As measured, CuSiO3·H2O (R-3) has a volume of 9.99 Å³/atom (diffraction).
Q: What does DFT-r2SCAN give for CuSiO3·H2O (R-3)?
A: The cell volume per atom is 9.9 Å³ per atom.

Task: estimate the r2SCAN+U result for MnCuTl2Cl6 (No. 87).
Answer: cell volume per atom 24.4 Å³ per atom

Q: What does DFT-r2SCAN give for Ca3Ag9In2 (Immm)?
A: The cell volume per atom is 22.1 Å³ per atom.

Experiment gives Mn2U (Fd-3m) a volume of 15.36 Å³/atom (diffraction).
Q: What does DFT-r2SCAN give for cubic Laves phase Mn2U?
A: The cell volume per atom is 16.3 Å³ per atom.

Q: What does r2SCAN+rVV10 give for HfNaKCl6 (No. 163)?
A: The cell volume per atom is 28.8 Å³ per atom.

When HoZn3 (Pnma) is measured, the volume is 18.45 Å³/atom (diffraction).
Task: estimate the DFT-r2SCAN result for HoZn3 (Pnma).
Answer: cell volume per atom 17.7 Å³ per atom

Q: What does r2SCAN+rVV10 give for C8H16Cl2N2OPtS (No. 2)?
A: The cell volume per atom is 10.0 Å³ per atom.

Q: What does r2SCAN+U give for MnSbO6P (No. 60)?
A: The cell volume per atom is 10.7 Å³ per atom.